Mg3N2 (P-3m1); TM; average electron effective mass 0.18 m_0
LaY2Co4Sn2 (C2/m); DFT (r2SCAN); mean bond length between the Sn site and its 5 nearest neighbours 2.638 Å
UGa3 (P4/mmm); DFT (PBEsol) (remark: not the ground state); calculated bandgap 0.00 eV; vs expt.: UGa3 (Pm-3m): band gap 0 eV (a metal, no gap)
Y$_{4}$CoIrPd (P2/m, monoclinic); DFT (r2SCAN); average volume per atom 22.3 Å3/atom
1T-TaS$_{2}$; rVV10; average volume per atom 19.9 Å3/atom; vs expt.: TaS2 (Fmm2): volume 35.06 Å³/atom (diffraction)
SnGe2 (P6222); PET-OMAD-S (machine-learned potential); average volume per atom 21.2 Å3/atom
TiNbCu4Al2 (P4/mmm), +1% biaxial strain in the (001) plane; DFT (r2SCAN) (remark: doubtful); net magnetization 0.16 μB per atom
Mo$_{2}$S$_{3}$ (P2$_{1}$/m, monoclinic), +2.25% biaxial strain in the (001) plane, other dimensions held; DFT (r2SCAN); E(ε) − E(0) 11.20 meV atom⁻¹; half-trace of the in-plane stress tensor (compression negative) 4.772 GPa
orthorhombic lanthanum cerium copper oxide (La₃CeCu₂O₈) (Amm2), at 4 GPa; DFT (PBEsol) (remark: doubtful: the average over energy may be far from the value at the Fermi level itself, and can even change the other way); density of states N(E) averaged over approximately E$_{F}$ ± 0.4 eV 0.776 states/eV per atom
MgSiO$_{3}$ post-perovskite (Cmcm, orthorhombic), -2% biaxial strain in the (001) plane; hybrid DFT (HSE06); calculated bandgap 7.51 eV; vs expt.: unstrained MgSiO3 (enstatite, Pbca): band gap 8.8 eV (300 K, normal-incidence specular reflectance)
Cd3HgTe4 (Fmm2); GW (G0W0 from r²SCAN); calculated bandgap 1.14 eV; vs expt.: Cd0.75Hg0.25Te (alloy, F-43m): optical gap 1.15 eV (film, electrodeposited as x = 0.72, annealed at 300 C with Hg loss, optical absorption)
C$_{6}$Al$_{2}$Cl$_{10}$N$_{2}$S$_{4}$ (P$\bar{1}$, triclinic); r²SCAN+D3(BJ) (remark: doubtful); orientationally averaged effective hole mass (harmonic average) 2.997 m_0
MgCdPb2O4 (Pmm2); HSE06+D3 (remark: doubtful: it relaxed to a cell whose proportions differ from the given one's by over 8%); calculated bandgap 2.19 eV
C$_{22}$H$_{8}$S$_{6}$ (P$\bar{1}$, triclinic); DFT-LDA; calculated bandgap 0.95 eV
CS$_{2}$ (Pnma, orthorhombic); HSE06+D3; average electron effective mass 1.54 m_0
Zn$_{2}$TlAlCl$_{4}$ (Cm, monoclinic); rSCAN (remark: doubtful: it includes the strain energy of another functional's geometry); enthalpy of formation -0.97 eV per atom